Benchmark for OsF5 (P21/c)

Volume. Calculations give 12.96 Å³/atom with r²SCAN+rVV10. In the lab it is 13.53 Å³/atom (diffraction).